willemite-II silicon nitride in I-43d, #220 ((001)-plane biaxial strain: +3%) was studied in GFN1-xTB (tight binding), where its strain energy Es equals 17.30 meV/atom and its average in-plane stress (σxx + σyy)/2 (tensile > 0) equals 8.803 GPa. Within PBE+D3(BJ), SnPt3Se8 in C2/m, #12 ((100)-plane biaxial strain: +1%) is found to have a cell volume per atom of 21.1 A^3/atom. vacancy-ordered double perovskite Cs2SnCl6 in Fm-3m (+2% biaxial strain in the (001) plane) was studied in DFT (PBE), where its strain energy Es equals 0.794 meV/atom and its average in-plane stress (σxx + σyy)/2 (tensile > 0) equals 0.243 GPa. BaSrTi2O6 (BST50) in P4mm, #99 ((001)-plane biaxial strain: +1.5%) was studied in CHGNet 0.3.0 (machine-learned potential), where its cell volume per atom equals 13.0 A^3/atom. Within DFT-LDA, AlN (aluminum nitride) (-0.8% axial strain in the [0001] direction) is found to have a lowest q = 0 optical phonon frequency ν_opt (minus sign if imaginary) of 241.3 cm-1. Within r2SCAN meta-GGA, HgSbSe2 in R-3m, #166 is found to have a formation energy of -0.14 eV per atom. Within PET-OMAD-S+D3(BJ) (machine-learned potential), CdSc2S4 in I-4, #82 is found to have a C44 of 11.49 GPa, a Hill-averaged Poisson ratio of 0.364, a vL (polycrystal) of 3.426 km s⁻¹, an aggregate shear-wave velocity VS of 1.583 km s⁻¹ and an elastic Debye temperature θD of 183.5 K. When unstrained BaSe3 (P-421m) is measured, the volume is 28.15 Å³/atom (diffraction). BaSe3 (barium triselenide) in P-42_1m, #113 (-1.5% axial strain in the [100] direction) was studied in PET-OMat-S (machine-learned potential), where its cell volume per atom equals 29.6 A^3/atom. KBa4P3O in I4/mcm, #140 was studied in SevenNet-0 (machine-learned potential), where its formation energy equals -1.29 eV per atom. Within DFT-LDA, simple cubic antimony (under 1.5 GPa pressure) is found to have an average DOS within approximately ±0.2 eV of the Fermi level of 0.493 states/eV per atom and an average Fermi velocity of 15.78 10⁵ m/s. Within PET-OMat-S (machine-learned potential), Cd2AsBr in R3m, #160 is found to have a cell volume per atom of 33.1 A^3/atom. Ag2S in Cmcm (+1.5% uniaxial strain along [100]) was studied in DFT (PBEsol), where its strain energy Es equals 0.711 meV/atom and its longitudinal stress in uniaxial tension (+) or compression (−) equals 0.779 GPa. A 2D form of HfZrTe2Se2 (in-plane εxx = εyy = +1.6%) was studied in DFT (PBE), where its theoretical bandgap equals 0.00 eV. Within TPSS, BiSbS3 in C2/m, #12 is found to have a CBM effective mass of 0.21 m_e. Within MACE-MPA-0 (machine-learned potential), KCa4AsO3 in P-6m2, #187 is found to have a cell volume per atom of 24.2 A^3/atom. stishovite (silica) (+4.5% [110] uniaxial strain, lateral dimensions fixed) was studied in non-SCC DFTB (tight binding), where its strain energy Es equals 29.00 meV/atom and its longitudinal stress in uniaxial tension (+) or compression (−) equals 25.56 GPa.